DFT results

When the Li_i (q = 0) defect in MgCd2Te3 in P3m1 (36-atom supercell, elemental reference states) is calculated with r²SCAN, the E_f is 0.4 eV.
We ran LDA on the V_Cu (q = 0) defect in CuCoNiS4 in Imma (28-atom supercell, elemental reference states) (remark: doubtful: it includes the strain energy of another functional's geometry) and found that its E_f is 1.4 eV.
When the Bi_Te defect (site 2 of 5) in Hg7Se2Te5 in Cm (10% Bi-doped) is calculated with HSE06, the theoretical energy gap between occupied and unoccupied states is 0.000 eV.
When a (10-11)-oriented Mn3Ga4 surface in R-3m (3.5 Å slab) is calculated with HSE06, the theoretical bandgap is 0.0 eV.
We ran PBEsol on Ge6TeS5 in Cm (remark: doubtful: the gap is so narrow that the bands may be inverted) and found that its electron effective mass m* is 0.14 m0.
We ran HSE06 on the Ag_V defect in A15 V3Pd in Pm-3n (1 out of 24) and found that its N(E) within ~0.4 eV of E_F is 0.761 states/eV per atom.
As measured, PdGe (Pnma) has a volume of 15.75 Å³/atom (diffraction). We ran r²SCAN on MnP-type PdGe in Pnma and found that its V/N is 16 A^3/atom.
We ran EAM (force field) on a (001)-oriented TiPt surface in Pnma (5.4 Å slab) and found that its surface energy γ is 1.9 J m-2.
We ran PBEsol on a (100)-oriented β-PtO2 surface (11.2 Å slab) and found that its E_vac − E_F is 6.7 eV.
When Mg2ZnSn5O8 in Pmm2 is calculated with r2SCAN+rVV10, the harmonic mean of the directional hole effective masses is 1.827 m0 and the mixing energy relative to Mg3Sn5O8 and Zn3Sn5O8 in the P4mm structure is 1.333 meV/atom.
When the Hg_In defect (site 2 of 3) in In2S3 in I41/amd (1 out of 16) is calculated with LDA (remark: doubtful: it includes the strain energy of another functional's geometry), the ΔE_sub is 1.9 eV.
When the Cd_Zn defect (site 3 of 3) in Sr2Pd4Zn5 in Fmmm (1 out of 15) is calculated with r2SCAN+rVV10, the N(E) within ~0.4 eV of E_F is 0.337 states/eV per atom.
We ran r2SCAN+rVV10 on the O_i (q = 0) defect in NiCO5 in P1 (supercell size: 35 atoms) (remark: doubtful: a missing or small moment may come from starting with too little spin, or none) and found that its theoretical max. energy gap near E_F is 0.833 eV and its theoretical energy gap between occupied and unoccupied states is 0.833 eV.
We ran r2SCAN+SOC on the V_Ti (q = 0) defect in Hf3Ti3Ge2Si in P31m (supercell size: 27 atoms) and found that its N(E) within ~0.4 eV of E_F is 0.718 states/eV per atom.
When a neutral Se vacancy (site 1 of 3) in NbW2S3Se3 in P3m1 (36-atom cell) is calculated with MS-B86bl, the N(E) within ~0.4 eV of E_F is 0.142 states/eV per atom.
When HfAuN in R-3m is calculated with SevenNet-l3i5 (machine-learned potential), the V/N is 17 A^3/atom.